Calculated properties

BeAg₂TiS₄ [I4̄2m] by HSE06 → lattice constant a 5.259 Å, lattice constant c 11.75 Å, density 4.095 g/cm³, mean distance to the nearest neighbour 2.260 Å, shortest distance from Ti to its first shell of neighbours 2.281 Å, longest distance from Ti to its first shell of neighbours 2.281 Å
Rh₅Cu [P4/mmm], P = 12 GPa by r²SCAN → lattice constant a 2.655 Å, lattice constant c 10.93 Å, density 12.45 g/cm³, mean distance to the nearest neighbour 2.601 Å, shortest distance from Cu to its first shell of neighbours 2.565 Å, longest distance from Cu to its first shell of neighbours 2.655 Å
Mg₃ZnIn₂ [P4/mmm] by r²SCAN → lattice constant a 3.150 Å, lattice constant c 12.69 Å, density 4.850 g/cm³, mean distance to the nearest neighbour 3.001 Å
Pb6S3SeTe2 [C2/m] by PBEsol → lattice constant a 14.32 Å, lattice constant b 4.324 Å, lattice constant c 12.23 Å, density 8.109 g/cm³, mean distance to the nearest neighbour 2.998 Å, β of the conventional cell 115.2 °
CdSiN₂ [I4̄2d], +1.2% (001) biaxial strain by r²SCAN → lattice constant a 4.859 Å, lattice constant c 8.029 Å, density 5.905 g/cm³, mean distance to the nearest neighbour 1.886 Å, shortest distance from Cd to its first shell of neighbours 2.295 Å, longest distance from Cd to its first shell of neighbours 2.295 Å
wolframite-type MgWO4 [P2/c] by r²SCAN → lattice constant a 4.685 Å, lattice constant b 5.686 Å, lattice constant c 4.923 Å, density 6.892 g/cm³, mean distance to the nearest neighbour 1.871 Å, β of the conventional cell 90.51 ° [experimental value: a = 4.689, b = 5.675, c = 4.928 Å (wolframite, powder x-ray diffraction, on the paper's own axes), density 6.89 g/cm³]
Hg₂SSe [P4̄m2] by r²SCAN → lattice constant a 4.279 Å, lattice constant c 6.064 Å, density 7.661 g/cm³, mean distance to the nearest neighbour 2.601 Å, mean distance from Hg to its 4 nearest neighbours 2.623 Å
YNi2Zn4 [I4/mmm] by r²SCAN → lattice constant a 6.374 Å, lattice constant c 4.986 Å, density 7.670 g/cm³, mean distance to the nearest neighbour 2.515 Å
Y2Se2Te [Immm] by HSE06 → lattice constant a 4.236 Å, lattice constant b 5.638 Å, lattice constant c 13.46 Å, density 4.787 g/cm³, mean distance to the nearest neighbour 2.890 Å, mean distance from Se to its 4 nearest neighbours 2.846 Å
Au₂AgZn [P4/mmm], P = 12 GPa by r²SCAN → lattice constant a 2.900 Å, lattice constant c 7.284 Å, density 15.38 g/cm³, mean distance to the nearest neighbour 2.695 Å, shortest distance from Au to its first shell of neighbours 2.645 Å, longest distance from Au to its first shell of neighbours 2.900 Å
TiTa₃Si₂ [Fmm2], +1.5% (001) biaxial strain by r²SCAN → lattice constant a 5.090 Å, lattice constant b 8.861 Å, lattice constant c 8.605 Å, density 11.07 g/cm³, mean distance to the nearest neighbour 2.609 Å, shortest distance from Ti to its first shell of neighbours 2.654 Å
TaPd₂ [Immm], +3.6% (001) biaxial strain by r²SCAN → lattice constant a 2.977 Å, lattice constant b 3.979 Å, lattice constant c 8.215 Å, density 13.44 g/cm³, mean distance to the nearest neighbour 2.738 Å, shortest distance from Ta to its first shell of neighbours 2.738 Å [experimental value: TaPd2 (Immm): a = 2.896, b = 3.79, c = 8.397 Å (diffraction, on the paper's own axes)]
zinc-blende BeS [F4̄3m] by r²SCAN → lattice constant a 4.869 Å, density 2.364 g/cm³, mean distance to the nearest neighbour 2.108 Å, mean distance from S to its 4 nearest neighbours 2.108 Å [experimental value: a = 4.862 Å (zinc blende), density 2.36 g/cm³ (ZnS type)]
HfTiN₂O [I4mm], +1.6% (110) biaxial strain by r²SCAN → lattice constant a 3.899 Å, lattice constant c 10.57 Å, density 5.591 g/cm³, mean distance to the nearest neighbour 1.943 Å, shortest distance from O to its first shell of neighbours 1.798 Å, longest distance from O to its first shell of neighbours 1.989 Å
Pb₂MgSnSe₄ [P2/m] by r²SCAN → lattice constant a 7.307 Å, lattice constant b 4.216 Å, lattice constant c 7.357 Å, density 6.775 g/cm³, mean distance to the nearest neighbour 2.919 Å, β of the conventional cell 109.2 °
Ta₂O₅ [Pmmn], -0.8% (100) biaxial strain by r²SCAN → lattice constant a 3.862 Å, lattice constant b 12.90 Å, lattice constant c 3.845 Å, density 7.661 g/cm³, longest distance from O to its first shell of neighbours 2.184 Å, strain normal to the (100) plane 0.667 % [experimental value: unstrained Ta2O5 (orthorhombic): density 8.27 g/cm³]
In₃SbSe₂ [I4/mmm], ε_[110] = +2.4%, uniaxial by PBEsol → lattice constant a 4.220 Å, lattice constant c 17.40 Å, density 6.693 g/cm³, mean distance to the nearest neighbour 2.824 Å, shortest distance from In to its first shell of neighbours 2.767 Å, longest distance from In to its first shell of neighbours 3.029 Å
Hf₃TaN [Pm3̄m] by r²SCAN → lattice constant a 4.431 Å, density 13.94 g/cm³, mean distance to the nearest neighbour 2.399 Å
CdAlGaSe₃Te [P1] by r²SCAN → lattice constant a 5.891 Å, lattice constant b 5.980 Å, lattice constant c 6.849 Å, density 4.883 g/cm³, mean distance to the nearest neighbour 2.476 Å, shortest distance from Ga to its first shell of neighbours 2.428 Å
SnGe₃ [P4̄m2] by r²SCAN → lattice constant a 4.171 Å, lattice constant c 5.928 Å, density 5.420 g/cm³, mean distance to the nearest neighbour 2.530 Å, shortest distance from Sn to its first shell of neighbours 2.620 Å, longest distance from Sn to its first shell of neighbours 2.620 Å
Zr2SSeTe2 [P3m1] by r2SCAN+D3(BJ) → lattice constant a 3.854 Å, lattice constant c 12.84 Å, density 5.518 g/cm³, mean distance to the nearest neighbour 2.717 Å, shortest distance from Zr to its first shell of neighbours 2.563 Å, longest distance from Zr to its first shell of neighbours 2.906 Å
ZrPdSn [P6₃mc] by r²SCAN → lattice constant a 4.500 Å, lattice constant c 6.939 Å, density 8.635 g/cm³, mean distance to the nearest neighbour 2.739 Å [experimental value: ZrPdSn (AgAsMg type, F-43m): density 8.32 g/cm³ (powder, X-ray density)]
BaAg₂TiF₈ [P2/m], +1.5% (100) biaxial strain by r²SCAN → lattice constant a 4.469 Å, lattice constant b 7.722 Å, lattice constant c 5.591 Å, density 4.782 g/cm³, mean distance to the nearest neighbour 2.109 Å, shortest distance from Ba to its first shell of neighbours 2.603 Å
BaSrMo2O8 [Pm], -0.8% biaxial strain in the (100) plane by HSE06 → lattice constant a 4.650 Å, lattice constant b 5.808 Å, lattice constant c 7.437 Å, density 4.521 g/cm³, mean distance to the nearest neighbour 1.878 Å, shortest distance from Mo to its first shell of neighbours 1.734 Å